crystal & symmetry & case & theory & remark & result & experimental value \\
\hline
LiFePO4 & Pnma & - & vdW-DF2 & - & volume 11.0 Å³ per atom & volume = 10.41 Å³/atom (diffraction) \\
Ti$_2$SnC MAX phase & - & - & PBE+D3 & - & formation energy -0.78 eV per atom & - \\
CsSmGeSe$_4$ & P2$_1$2$_1$2$_1$ & geometry from r2SCAN plus rVV10 nonlocal correlation & LC-ωPBE & 4f levels left out & calculated least direct gap 7.32 eV & band gap = 2.2 eV (orthorhombic) \\
Na$_2$CdGe$_2$S$_6$ & Cc & - & HSE06 & - & calculated band gap 3.43 eV & - \\
B3 BeSe & - & - & revPBE+D3 & - & formation energy -0.72 eV per atom & - \\
CaCu5-type LaNi5 & P6/mmm & - & MS2 & - & spin moment of Ni 0.52 μB & - \\
CsCl-type GdRh & - & - & LDA & - & lattice constant a 3.368 Å & a = 3.442 Å (CsCl type) \\
PbVO$_3$Cl & Pnma & - & RPBE & it relaxed far from the starting structure & formation energy -1.81 eV per atom & - \\
CsDyCdSe$_3$ & Cmcm & - & AM05 & - & volume 31.5 Å³ per atom & volume = 31.00 Å³/atom (153 K, diffraction) \\
rock-salt SrS & Fm-3m & - & PET-MAD (a learned potential that was trained on r2SCAN), at its own relaxed structure and not DFT's & - & formation energy -2.48 eV per atom & formation enthalpy = -108.1 kcal/mol (NaCl type) \\
defect chalcopyrite HgIn2Te4 & I-4 & - & LAK & - & calculated least direct gap 0.92 eV & band gap = 0.86 eV (defect chalcopyrite (uncertain), 298 K) \\
EuGa$_2$Se$_4$ & Fddd & - & B3LYP & - & magnetic moment 0.00 μB per atom & - \\